Simulation summary

We ran DFT (PBE) on a 2D sheet of vanadium trichloride (biaxial strain ε_∥ = +1.2%) and found that its calculated band-gap energy is 0.0 eV.
We ran rev-vdW-DF2 on W2MoNbSe8 (P3m1, trigonal) (P = 4 GPa) and found that its calculated band-gap energy is 0.0 eV.
When BaPbTi2O6 (Amm2, orthorhombic) (lattice fixed to that of BaPbZr2O6) is calculated with DFT (PBE), the calculated band-gap energy is 2.5 eV.
When Sc2Fe2N3Cl3 (P-6m2) is calculated with HSEsol (remark: not the ground state), the calculated band-gap energy is 0.0 eV.
When NaIn (Pmmn, orthorhombic) is calculated with DFT (PBE), the calculated band-gap energy is 0.0 eV.
When RbAgF3 (Pm-3m, cubic) is calculated with WC, the calculated band-gap energy is 0.0 eV.
When NiCu4 (R-3m, rhombohedral) (+2.4% axial strain along [0001] at fixed cross-section) is calculated with WC, the calculated band-gap energy is 0.0 eV. When unstrained Cu0.8Ni0.2 (alloy) is measured, the band gap is 0 eV (metallic, no gap).
When lanthanum scandium oxide (P3m1, trigonal) (lattice fixed to that of LaYO3) is calculated with B3LYP, the calculated band-gap energy is 5.3 eV. Experimentally, unstrained LaScO3 (Pnma) has a band gap of 6.0 eV (onset of optical conductivity).
When Cs2SnBr3I3 (Fmm2) is calculated with hybrid DFT (HSE06), the calculated band-gap energy is 1.4 eV. Experiment gives Cs2SnBr3I3 (cubic, Fm-3m) a band gap of 1.43 eV.
We ran DFT (PBEsol) on CoCu (Cmmm, orthorhombic) (P = 20 GPa) and found that its calculated band-gap energy is 0.0 eV.
When GeSb2S2Te2 (R3m, rhombohedral) is calculated with hybrid DFT (HSE06) (remark: doubtful: the gap is so narrow that the bands may be crossed or inverted), the calculated band-gap energy is 0.1 eV.
We ran DFT (PBEsol) on SrCaMg4Bi4 (P2/m, monoclinic) (remark: doubtful) and found that its calculated band-gap energy is 0.5 eV.
When GeSb2Te4 (I-4m2) (at 4 GPa) is calculated with HSE06+D3(BJ), the calculated band-gap energy is 0.0 eV.
We ran hybrid DFT (HSE06) on HfTiS4 (P-3m1) (+1% biaxial strain in the (0001) plane) and found that its calculated band-gap energy is 1.1 eV.
When KLaTi2O6 (Amm2, orthorhombic) is calculated with hybrid DFT (HSE06), the calculated band-gap energy is 3.5 eV.
We ran DFT (LDA) on Ga3AsP2O12 (C2, monoclinic) (-0.8% isotropic strain within the (001) plane) and found that its calculated band-gap energy is 3.7 eV.
When Cu4Cl3Br (P4/mmm, tetragonal) is calculated with GFN1-xTB (tight binding), the calculated band-gap energy is 0.3 eV.
We ran DFT (PBEsol) on Ag2ZnO4 (I41/amd, tetragonal) (remark: doubtful) and found that its calculated band-gap energy is 0.4 eV.
We ran hybrid DFT (HSE06) on Hg2STe (P3m1, trigonal) (lattice fixed to that of Cd2STe) and found that its calculated band-gap energy is 0.0 eV.
We ran hybrid DFT (HSE06) on cubic SrTiO3 (Pm-3m) and found that its calculated band-gap energy is 3.3 eV. In the lab, SrTiO3 (Pm-3m) shows a band gap of 3.27 eV (perovskite).
When Pb2ZrSnO6 (Amm2, orthorhombic) (-2% isotropic strain within the (001) plane) is calculated with HSE06@PBE, the calculated band-gap energy is 3.4 eV.
We ran hybrid DFT (HSE06) on CsHgBr3 (P63/mmc, hexagonal) and found that its calculated band-gap energy is 2.6 eV. Experimentally, CsHgBr3 (trigonal noncentrosymmetric, P32) has a band gap of 3.0 eV (powder, UV-vis diffuse reflectance).
When zinc aluminate spinel (Fd-3m, cubic) (+2.25% axial strain along [111] at fixed cross-section) is calculated with DFT (PBEsol), the calculated band-gap energy is 3.7 eV.
We ran hybrid DFT (HSE06) on ScLuO3 (P3m1, trigonal) and found that its calculated band-gap energy is 5.5 eV.
We ran HSE06@PBE on α-disodium disulfide and found that its calculated band-gap energy is 1.9 eV.
When ScVMo2 (P2/m, monoclinic) (+3% isotropic strain within the (010) plane) is calculated with DFT (PBEsol), the calculated band-gap energy is 0.0 eV.
When PbSnI4 (R-3m, rhombohedral) is calculated with PBEsol0, the calculated band-gap energy is 3.1 eV.
When GeSi2N4 (Pm) (-1.2% biaxial strain in the (100) plane) is calculated with GFN1-xTB (tight binding), the calculated band-gap energy is 3.9 eV.
We ran DFT (PBEsol) on VRu2NiSi4 (Pm, monoclinic) (lattice fixed to that of HfRu2NiSi4) and found that its calculated band-gap energy is 0.0 eV.
When a sheet of Sn2S3Se (+3% uniaxial strain along a shortest lattice vector) is calculated with hybrid DFT (HSE06), the calculated band-gap energy is 1.8 eV.
We ran rVV10 on CaSe2 (I4/mmm, tetragonal) (uniaxially strained by +1% along [001]) (remark: doubtful: the gap is so narrow that the bands may be crossed or inverted) and found that its calculated band-gap energy is 0.0 eV.
We ran HSE06@PBE on WMoS4 (P-6m2) (+3.6% uniaxial strain along [0001]) and found that its calculated band-gap energy is 1.5 eV. In the lab, unstrained WMoS4 (alloy, P63/mmc) shows a band gap of 1.4 eV (photoluminescence at ambient conditions).